monoclinic PtPdNi₂ (C2/m, monoclinic), ε_[100] = -1%, uniaxial
functional: BLYP
net magnetic moment μ: 0.53 μB/atom

trigonal Ca₄As₂S (P3m1, trigonal)
functional: DFT-PBEsol
density: 2.299 g/cm^3
avg. NN distance rNN: 2.725 angstrom
a: 4.860 angstrom
unit cell dimension c: 12.09 angstrom
first-shell ⟨d⟩ at the Ca site: 2.835 angstrom

rhombohedral MgZnO₂ (R-3m, rhombohedral)
functional: SevenNet-l3i5 (machine-learned potential)
energy relative to the Cm phase: 33.99 meV per atom

ZB InP, biaxially strained by +3% in the (001) plane
functional: DFT-PBEsol
remark: without LO-TO splitting
highest Γ-point phonon frequency: 290 cm^-1
experiment: unstrained InP (zinc blende (B3), F-43m): highest zone-centre phonon 306.9 cm⁻¹ (confocal micro-Raman)

orthorhombic NiCu (Cmmm, orthorhombic)
functional: DFT-PBE
formation energy: 0.07 eV/atom

orthorhombic Ba₂CaTi₃O₉ (Cmmm, orthorhombic), +1.2% shear, axes [001] and [100]
functional: MACE-MPA-0+D3(BJ) (machine-learned potential)
strain-induced change in total energy: 0.641 meV per atom
stress in shear: 1.384 GPa

monoclinic InAlO₃ (Cc, monoclinic), ε_[010] = -1.5%, uniaxial
functional: DFT-PBE
maximum first-shell In–neighbour separation r_max: 2.174 angstrom
mean ε_trans: 0.490 %

ZrTaTi2Si4 (Pmmm)
functional: DFT-PBEsol
maximum first-shell Zr–neighbour separation r_max: 2.947 angstrom

PdHgPb4 (I422), +2% uniaxial strain along [001], other dimensions held
functional: optB88-vdW
N(E) within ~0.2 eV of EF: 0.419 states/eV per atom
strain-induced change in total energy: 2.735 meV per atom
axial stress under uniaxial loading (tensile positive): 1.562 GPa

B5P3Sb2 (R3m)
functional: PET-OMAD-S (machine-learned potential)
formation energy: 0.02 eV/atom

cubic Sr₂PbMoO₆ (Fm-3m, cubic)
functional: DFT-PBEsol
atomic volume: 15.5 Å³ per atom

orthorhombic GeSi₂O₆ (C222, orthorhombic), P = 3 GPa
functional: DFT-PBEsol
atomic volume: 14.3 Å³ per atom